Co (Fm-3m) / DFT-PBE / volume 11 Å³ per atom; vs experimental value: volume = 11.13 Å³/atom (291 K, diffraction)